DFT results

r²SCAN+D3(BJ)-ATM gives anticotunnite Li2O ((001)-plane biaxial strain: +2.4%, cell clamped out of plane) a lowest zone-center optical phonon frequency (negative if imaginary) of 159.2 1/cm, a one-third of the trace of the high-frequency dielectric tensor of 2.873 and a directionally averaged long-wavelength refractive index of 1.695. When unstrained Li2O (Fm-3m) is measured, the electronic permittivity is 2.68 (infrared reflectivity). When unstrained Li2O (antifluorite (C1), Fm-3m) is measured, the refractive index is 1.644 (at 589 nm).
MACE-MPA-0 (machine-learned potential) gives MgLaPd2Al [I-4m2, No. 119] a K_0 of 71 GPa.
HSE06 predicts that BaFe2C2 [I4/mmm] has a calculated band gap of 0.00 eV.
GGA-PBEsol predicts that SnC [P42/mnm, No. 136] (+0.5% axial strain in the [001] direction) has a lowest zone-center optical phonon frequency (negative if imaginary) of 45.76 1/cm.
GGA-PBEsol predicts that HgMn3SeTe3 [P3m1, No. 156] (remark: not the ground state) has a calculated band gap of 0.00 eV.
GGA-PBEsol predicts that PbCdSn2Se4 [P2/m, No. 10] ((001)-plane biaxial strain: +1.6%, cell clamped out of plane) (remark: without LO-TO splitting) has a highest phonon wavenumber at q = 0 (without LO–TO splitting) of 146 1/cm.
vdW-DF3-opt2 gives CsGaTe2 [P42/m, No. 84] a heat of formation of -0.65 eV atom⁻¹.
GGA-PBEsol predicts that ordered Mg0.4Cd0.6Te [R3m, No. 160] ((10-10)-plane biaxial strain: -3%) has a lowest zone-center optical phonon frequency (negative if imaginary) of 18.08 1/cm.
r²SCAN gives TaV2MoO6 [R3, No. 146] (under 5 GPa) (remark: doubtful) a net spin moment of 0.30 μB/atom.
GGA-PBEsol gives Mg3PI3 [Pm] an average electron effective mass of 0.22 m0.
HSEsol gives NaHSe [Cc] a calculated band gap of 3.59 eV.
GGA-PBEsol gives MgScCu3Ag [R3m] an aggregate compressional wave velocity V_P of 5.145 km s⁻¹, a v_t (polycrystal) of 2.745 km s⁻¹ and a Debye temperature Θ_D from the average sound velocity of 368.4 K.